PBEsol run on Si3GeSn2 (space group P3m1) finished: cell volume per atom = 24.8 Å^3/atom
MACE-MPA-0 (machine-learned potential) run on intermetallic BaCuZn2 (space group R-3m) finished: lowest zone-center optical phonon frequency (negative if imaginary) = 48.11 cm-1
LDA run on intermetallic CoPt3 (space group C2/m), parallel (FM) spin order finished: net magnetic moment μ = 0.65 μB/atom; vs experiment: Co0.25Pt0.75 (Pm-3m): saturation moment per atom = 0.61 μB
r2SCAN+D3(BJ) run on Sn4TeS7 (space group P3m1) finished: cell volume per atom = 24.5 Å^3/atom
HSEsol run on intermetallic LaPt2Ga2 (space group P4/nmm) finished: mean density of states in a window of roughly ±0.2 eV centred on EF = 0.482 states/eV per atom
MN12-SX run on tetrafluoromethane phase II, +0.5% (001) biaxial strain finished: calculated smallest valence-to-conduction band gap at the same k-point = 11.84 eV
r²SCAN run on NbVO5 (niobium vanadium oxide) (space group P4/nmm) finished: lattice parameter a = 6.772 Å, c-axis length = 4.088 Å, D_calc = 3.965 g/cm³, mean nearest-neighbour distance = 1.727 Å, minimum first-shell coordination distance d_min of V = 1.709 Å, maximum distance from V to its first-shell neighbors = 1.709 Å
PET-MAD-S 1.6 (machine-learned potential) run on Hg2MgZnSe4 (mercury magnesium zinc selenide) (space group Aem2) finished: cell volume per atom = 26.9 Å^3/atom
optB88-vdW run on CsLuZnF6 (space group P312) finished: K0 = 38 GPa
RS-DDH run on K2PdS2 (potassium palladium sulfide) (space group Cmc2_1) finished: calculated bandgap = 2.60 eV
HSE06+D3(BJ) run on C12H18Cd2Cl4N6S2 (space group P-1) finished: formation energy = -0.27 eV per atom
r2SCAN-L run on ScPd6Ge2 (scandium palladium germanide) (space group P-62m) finished: mean density of states in a window of roughly ±0.2 eV centred on EF = 0.285 states/eV per atom
SCAN run on intermetallic NbIrCuAl (space group P4_2/mmc) (remark: doubtful: it includes the strain energy of another functional's geometry) finished: formation energy = -0.48 eV per atom
TM run on Fe6O (iron oxide) (space group P-31m) finished: mean density of states in a window of roughly ±0.2 eV centred on EF = 0.772 states/eV per atom, spin polarization near EF = -65.64 %, largest atomic spin magnetic moment = 2.713 μB
PBEsol+SOC run on intermetallic Pu2Rh2In (space group P4/mbm), applied [110]–[001] shear of +4.5% finished: mean density of states in a window of roughly ±0.2 eV centred on EF = 2.346 states/eV per atom, largest atomic spin magnetic moment = 4.414 μB, magnitude of the largest atomic orbital magnetic moment = 2.514 μB
LDA run on intermetallic Sc6FeAg2 (space group Amm2), -0.8% (010) biaxial strain finished: mean density of states in a window of roughly ±0.2 eV centred on EF = 1.466 states/eV per atom
r2SCAN+D3(BJ) run on GeH3F2NOS (space group P-1), external pressure of 0.5 GPa finished: cell volume per atom = 12.9 Å^3/atom
r2SCAN+rVV10 run on C4Br2F6Te (space group C2/c), at 6 GPa finished: cell volume per atom = 14.0 Å^3/atom
HSE06 run on intermetallic MgRuIn (space group Amm2), -3.6% (001) biaxial strain, out-of-plane dimension fixed finished: mean density of states in a window of roughly ±0.2 eV centred on EF = 0.266 states/eV per atom, strain energy Es = 44.41 meV atom⁻¹, mean in-plane stress (negative in compression) = -12.82 GPa
PBEsol run on Cr3MnO8 (chromium manganese oxide) (space group Cm) finished: net magnetic moment μ = 0.75 μB/atom
PBEsol run on V4MoSi3 (space group I4/mcm) finished: cell volume per atom = 13.1 Å^3/atom
HISS run on BaNiC2O6 (space group R-3m) (remark: not the ground state) finished: calculated bandgap = 5.95 eV
HSE06 run on CaPdCuGa2 (space group I-4m2), at 2.5 GPa finished: mean density of states in a window of roughly ±0.2 eV centred on EF = 0.363 states/eV per atom
HSE06 run on TaRh2Al (space group P4/mmm) finished: cell volume per atom = 14.3 Å^3/atom